DFT results

tetragonal NbZrSi2Sb2 (P4mm, tetragonal) by WC → V/N 18.9 Å^3/atom
LaAlO (P4/nmm), +1% biaxial strain in the (001) plane by PET-OMat-S (machine-learned potential) → V/N 22.9 Å^3/atom
L12 Pd3Ti (Pm-3m, cubic) by r2SCAN+rVV10 → V/N 14.7 Å^3/atom; vs expt.: volume = 13.94 Å³/atom (diffraction)
tetragonal GaPtTi4 (I422, tetragonal) by GGA-PBEsol → V/N 16.2 Å^3/atom
tetragonal Sr3Ge2O7 (I4/mmm, tetragonal), +3% uniaxial strain along [110] by GGA-PBEsol → V/N 12.4 Å^3/atom
rhombohedral B5P2AsSb2 (R3m, rhombohedral), R3m order with 0% unlike pairs by PET-OMAD-S (machine-learned potential) → V/N 14.4 Å^3/atom
trigonal Ti3Zr3CN2 (P31m, trigonal) by PET-OMat-S (machine-learned potential) → V/N 14.8 Å^3/atom
rhombohedral W2ZnLa2Ba2O12 (R-3, rhombohedral) by CHGNet 0.3.0 (machine-learned potential) → V/N 14.2 Å^3/atom
Hf2In2C (R-3m) by r2SCAN+SOC → V/N 19.4 Å^3/atom
orthorhombic Ga2Te3 (Imm2, orthorhombic) by GGA-PBEsol → V/N 30.6 Å^3/atom
tetragonal In9LaCa2 (P4/mmm, tetragonal) by r²SCAN → V/N 26.1 Å^3/atom
hexagonal Sc3BN4 (P-6m2, hexagonal) by r²SCAN → V/N 12.5 Å^3/atom